Calculated properties

crystal, symmetry, system, functional, remark, result, lab value
Be2Ir4GaAl, #166, -0.8% equibiaxial strain in (0001), PET-OMat-S (machine-learned potential), -, volume per atom 12 A^3/atom, -
K2LiLuCl6, #166, -, WC, without LO-TO splitting, top zone-centre optical mode 378 1/cm, -
GaAl2As3, Imm2, -2.4% uniaxial strain along [100], mBJ, -, orientationally averaged effective hole mass (harmonic average) 0.267 m₀, -
Si3C2Sn, #156, at 4 gigapascals, rev-vdW-DF2, -, volume per atom 14 A^3/atom, -
wurtzite ZnO, -, uniaxial [11-20] strain of -0.75%, PBEsol, -, min. optical phonon freq. at Γ (imag. as negative) 87.37 1/cm, -
Ca2Cu6P5, I4/mmm, -, AM05, -, electronic density of states near the Fermi level (within about 0.4 eV) 0.207 states/eV per atom, -
CoFe, R-3m, -, MEAM (force field), -, volume per atom 12 A^3/atom, CoFe (Pm-3m): volume = 11.66 Å³/atom (diffraction)
MnPTe3, #12, -3% equibiaxial strain in (001), rev-vdW-DF2, -, volume per atom 25 A^3/atom, -
Sn2S3Se, Cm, at 6 GPa, PBE+D3(BJ), doubtful, orientationally averaged effective hole mass (harmonic average) 0.672 m₀, -
La2Hg, #194, -, r²SCAN, -, ΔE_f -0.4 eV per atom, -
KNbO3, R-3, -, PBE, -, calculated bandgap 4.0 eV, -
Si2GeO6, #21, "+2% (010) biaxial strain, out-of-plane dimension fixed", LDA, -, conduction-band effective mass 0.54 m₀, -
Ag2HN, #160, -, PBE+D3(BJ), -, ΔE_f 0.7 eV per atom, -
In2Al3P2As3, #160, at 4 gigapascals, MACE-MPA-0+D3(BJ) (machine-learned potential), -, min. optical phonon freq. at Γ (imag. as negative) 38.74 1/cm, -
rock salt NaBr, #225, -1.5% equibiaxial strain in (111), PBE+SOC, -, strain-induced change in total energy 1.510 meV per atom; mean biaxial stress (tension positive) -0.539 GPa, -
B20 CoGe, -, at 20 gigapascals, r²SCAN, without LO-TO splitting, top zone-centre optical mode 346 1/cm, -
La2Ni2GaAs, #44, -, WC, -, electronic density of states near the Fermi level (within about 0.2 eV) 0.635 states/eV per atom, -
Ge3SSeTe, #156, -1.5% equibiaxial strain in (11-20), LDA, -, volume per atom 22 A^3/atom, -
α-GeS, -, uniaxial [001] strain of +1%, rev-vdW-DF2, -, conduction-band effective mass 0.27 m₀, -
Ba2PbSnF8, #99, -, PET-MAD-S 1.6+D3(BJ) (machine-learned potential), -, compression modulus 40 GPa, -
InGaAlN3, #156, -, PBE, -, lattice parameter a 3.301 Å; c lattice constant 16.22 Å; ρ 5.499 g/cc; average distance from each atom to its closest neighbor 1.964 Å, -
HfZrC2O8, #119, -, SevenNet-0 (machine-learned potential), -, volume per atom 10 A^3/atom, -
arsenopyrite-type RuSbS, -, uniaxial [010] strain of +0.75%, PBE, doubtful, conduction-band effective mass 0.65 m₀, -
wurtzite GaN, P63mc, at 2.5 GPa, GW (G0W0@PBE), -, calculated bandgap 2.9 eV, "GaN (2H, P63mc) at ambient pressure: band gap = 3.4 eV"
CaZrPt2Pb, Cmmm, at 2 GPa, PW91, "doubtful: the k-mesh, or the interpolation on it, may be too coarse", electronic density of states near the Fermi level (within about 0.2 eV) 0.494 states/eV per atom, -
Zr2TlC MAX phase, -, -, LDA, -, ΔE_f -0.8 eV per atom, -
WMoTe4, -, 2D sheet, rev-vdW-DF2, -, min. optical phonon freq. at Γ (imag. as negative) 72.99 1/cm, -
SnSi7C8, #156, -, r²SCAN, -, conduction-band effective mass 0.37 m₀, -
ZrPtSi2, Pmn21, -1.2% biaxial strain in the (010) plane, PBE, -, volume per atom 16 A^3/atom, -
ZrSn2STe4Se, -, 2D sheet, PBEsol, -, workfunction 5.3 eV, -
TiCu, #187, -, LDA, -, volume per atom 13 A^3/atom, TiCu (P4/mmm): volume = 14.08 Å³/atom (diffraction)
Na2Au4CdS4, Ibam, -, PET-MAD-S 1.6 (machine-learned potential), -, compression modulus 33 GPa, -